formula & symmetry & system & theory & remark & result & experimental value \\
\hline
rhombohedral AgIn$_{3}$O$_{2}$ & R$\bar{3}$m, rhombohedral & - & MACE-MPA-0 (machine-learned potential) & - & elastic constant C11 37.29 GPa; elastic constant C12 42.28 GPa; elastic constant C13 36.92 GPa; elastic constant C33 34.30 GPa; elastic constant C44 1.29 GPa & - \\
tetragonal CMg$_{2}$Na$_{4}$S$_{2}$ & P4/mmm, tetragonal & - & PET-OMat-S (machine-learned potential) & - & elastic constant C11 64.16 GPa; elastic constant C12 26.18 GPa; elastic constant C13 12.76 GPa; elastic constant C33 36.61 GPa; elastic constant C44 14.72 GPa & - \\
tetragonal cadmium metal (Cd) & I4/mmm, tetragonal & - & PET-OMat-S (machine-learned potential) & - & elastic constant C11 32.06 GPa; elastic constant C12 35.77 GPa; elastic constant C13 28.20 GPa; elastic constant C33 84.75 GPa; elastic constant C44 17.18 GPa & - \\
cubic Mo$_{3}$N$_{4}$Nb & Pm$\bar{3}$m, cubic & - & WC & - & elastic constant C11 641.3 GPa; elastic constant C12 202.3 GPa; elastic constant C44 -4.00 GPa & - \\
tetragonal Al$_{2}$MoTi & P4/mmm, tetragonal & - & PET-OMat-S (machine-learned potential) & - & elastic constant C11 226.1 GPa; elastic constant C12 84.38 GPa; elastic constant C13 106.3 GPa; elastic constant C33 175.3 GPa; elastic constant C44 93.16 GPa & - \\
tetragonal Cu$_{4}$NaSe$_{3}$ & P4/mmm, tetragonal & - & PET-OMAD-S (machine-learned potential) & - & elastic constant C11 67.31 GPa; elastic constant C12 33.19 GPa; elastic constant C13 40.44 GPa; elastic constant C33 64.42 GPa; elastic constant C44 -3.60 GPa & - \\
rhombohedral AgP$_{2}$V & R$\bar{3}$m, rhombohedral & - & PET-OMat-S (machine-learned potential) & - & elastic constant C11 129.3 GPa; elastic constant C12 94.65 GPa; elastic constant C13 53.61 GPa; elastic constant C33 161.8 GPa; elastic constant C44 -25.13 GPa & - \\
tetragonal AgGa$_{6}$Pd & P4/mmm, tetragonal & - & MACE-MPA-0 (machine-learned potential) & - & elastic constant C11 58.39 GPa; elastic constant C12 48.95 GPa; elastic constant C13 54.05 GPa; elastic constant C33 101.0 GPa; elastic constant C44 -32.72 GPa & - \\
hexagonal Bi$_{5}$Hf$_{3}$La & P$\bar{6}$2m, hexagonal & - & PET-OMat-S (machine-learned potential) & - & elastic constant C11 42.32 GPa; elastic constant C12 48.45 GPa; elastic constant C13 31.02 GPa; elastic constant C33 40.22 GPa; elastic constant C44 9.79 GPa & - \\
Sn3SSeTe & #156 & fixed Pb3SSeTe cell & DFT-r2SCAN & - & elastic constant C11 63.35 GPa; elastic constant C12 18.92 GPa; elastic constant C13 14.62 GPa; elastic constant C33 21.59 GPa; elastic constant C44 -42.43 GPa & - \\
body-centered cubic titanium & - & - & DFT-PBE & doubtful: the cell is unstable against strain in DFT & elastic constant C11 90.73 GPa; elastic constant C12 113.6 GPa; elastic constant C44 40.83 GPa & - \\
Pt & Fm-3m & - & GFN1-xTB (tight binding) & - & elastic constant C11 196.8 GPa; elastic constant C12 189.5 GPa; elastic constant C44 -16.36 GPa & C11 = 346.7 GPa (fcc, 298 K), C12 = 250.7 GPa (cubic, single crystal), C44 = 76 GPa (fcc) \\
tetragonal CaO$_{2}$Sn & P4mm, tetragonal & - & rVV10 & doubtful: the cell is unstable against strain in DFT & elastic constant C11 65.59 GPa; elastic constant C12 73.20 GPa; elastic constant C13 21.19 GPa; elastic constant C33 23.39 GPa; elastic constant C44 3.76 GPa & - \\
rhombohedral Cl$_{2}$P$_{2}$ScTa & R$\bar{3}$m, rhombohedral & - & PET-OMat-S (machine-learned potential) & - & elastic constant C11 67.29 GPa; elastic constant C12 150.7 GPa; elastic constant C13 39.05 GPa; elastic constant C33 61.92 GPa; elastic constant C44 22.12 GPa & - \\
fcc copper & - & - & DFT-PBEsol & doubtful & elastic constant C11 204.3 GPa; Poisson's ratio (Hill average) 0.341; longitudinal speed of sound in a polycrystal 5.110 km/s & C11 = 176.2 GPa (fcc), Poisson's ratio = 0.343 (A1 (fcc)), longitudinal speed of sound = 4.76 km/s (polycrystal, 295 K) \\
rhombohedral GaSSbTe$_{2}$ & R3m, rhombohedral & - & PET-OMat-S+D3(BJ) (machine-learned potential) & doubtful: the cell is unstable against strain in DFT & elastic constant C11 47.93 GPa; elastic constant C12 64.71 GPa; elastic constant C13 30.64 GPa; elastic constant C33 43.22 GPa; elastic constant C44 -23.66 GPa & - \\
CaCdZnSe3 & P3m1 & - & MACE-MPA-0 (machine-learned potential) & doubtful: the cell is unstable against strain in DFT & elastic constant C11 51.57 GPa; elastic constant C12 33.71 GPa; elastic constant C13 28.86 GPa; elastic constant C33 70.05 GPa; elastic constant C44 -5.56 GPa & - \\
tetragonal ordered AuCl$_{0.5}$Br$_{0.5}$ & I4$_{1}$md, tetragonal & - & SevenNet-0+D3(BJ) (machine-learned potential) & - & elastic constant C11 25.57 GPa; elastic constant C12 17.46 GPa; elastic constant C13 21.12 GPa; elastic constant C33 48.82 GPa; elastic constant C44 0.30 GPa & - \\
tetragonal BiKO$_{2}$ & P4mm, tetragonal & - & SevenNet-l3i5+D3(BJ) (machine-learned potential) & doubtful: it relaxed to a cell whose proportions differ from the given one's by over 8% & elastic constant C11 37.00 GPa; elastic constant C12 86.26 GPa; elastic constant C13 19.51 GPa; elastic constant C33 26.76 GPa; elastic constant C44 22.44 GPa & - \\
rhombohedral Al$_{4}$C$_{2}$Ge & R3m, rhombohedral & - & PET-MAD-S 1.6 (machine-learned potential) & - & elastic constant C11 191.6 GPa; elastic constant C12 70.35 GPa; elastic constant C13 58.56 GPa; elastic constant C33 174.2 GPa; elastic constant C44 -5.75 GPa & - \\
Ga3N2Sb & P3m1 & - & DFT-PBEsol & doubtful: the cell is unstable against strain in DFT & elastic constant C11 189.0 GPa; elastic constant C12 86.23 GPa; elastic constant C13 23.09 GPa; elastic constant C33 51.45 GPa; elastic constant C44 -20.32 GPa & - \\
rhombohedral Pb$_{3}$S$_{4}$Zn & R$\bar{3}$m, rhombohedral & - & PBE+D3(BJ) & - & elastic constant C11 71.12 GPa; elastic constant C12 69.56 GPa; elastic constant C13 49.85 GPa; elastic constant C33 99.12 GPa; elastic constant C44 32.51 GPa & - \\
CsCl-type AuLi & Pm-3m & on the lattice of AuZn & PET-OMat-S (machine-learned potential) & - & elastic constant C11 19.32 GPa; elastic constant C12 46.32 GPa; elastic constant C44 30.63 GPa & - \\
cubic Mo$_{3}$Ni & Pm$\bar{3}$m, cubic & - & DFT-PBEsol & - & elastic constant C11 319.0 GPa; elastic constant C12 236.0 GPa; elastic constant C44 147.8 GPa; Poisson's ratio (Hill average) 0.348; longitudinal speed of sound in a polycrystal 6.110 km/s; transverse speed of sound in a polycrystal 2.950 km/s & - \\
tetragonal CoCu$_{3}$ & P4/mmm, tetragonal & - & PET-OMat-S (machine-learned potential) & - & elastic constant C11 285.6 GPa; elastic constant C12 19.34 GPa; elastic constant C13 137.1 GPa; elastic constant C33 215.9 GPa; elastic constant C44 97.04 GPa & - \\
fcc molybdenum & - & - & DFT (LDA) & doubtful: the cell is unstable against strain in DFT & elastic constant C11 140.7 GPa; elastic constant C12 336.4 GPa; elastic constant C44 9.93 GPa & - \\
rocksalt indium(III) arsenide & Fm$\bar{3}$m, cubic & - & GFN1-xTB (tight binding) & - & elastic constant C11 287.0 GPa; elastic constant C12 -5.44 GPa; elastic constant C44 -4.84 GPa & - \\
hcp lanthanum & - & initial structure: hcp & CHGNet 0.3.0 (machine-learned potential) & - & elastic constant C11 17.92 GPa; elastic constant C12 27.58 GPa; elastic constant C13 14.08 GPa; elastic constant C33 30.00 GPa; elastic constant C44 2.47 GPa & - \\
MnCoAgGe & F-43m & - & PET-OMat-S (machine-learned potential) & - & elastic constant C11 86.35 GPa; elastic constant C12 109.5 GPa; elastic constant C44 25.52 GPa & - \\
rhombohedral AsGa$_{3}$In$_{4}$N$_{6}$ & R3m, rhombohedral & - & PET-OMat-S (machine-learned potential) & - & elastic constant C11 175.8 GPa; elastic constant C12 76.56 GPa; elastic constant C13 34.22 GPa; elastic constant C33 95.85 GPa; elastic constant C44 -35.15 GPa & - \\
tetragonal S$_{4}$SnZr & P$\bar{4}$m2, tetragonal & - & PET-MAD-S 1.6 (machine-learned potential) & - & elastic constant C11 73.60 GPa; elastic constant C12 133.0 GPa; elastic constant C13 42.08 GPa; elastic constant C33 73.30 GPa; elastic constant C44 -27.63 GPa & - \\
trigonal As$_{5}$K$_{3}$O$_{9}$ & P31m, trigonal & - & DFT-PBEsol & doubtful: the cell is unstable against strain in DFT & elastic constant C11 28.64 GPa; elastic constant C12 8.68 GPa; elastic constant C13 0.59 GPa; elastic constant C33 20.59 GPa; elastic constant C44 -11.11 GPa & - \\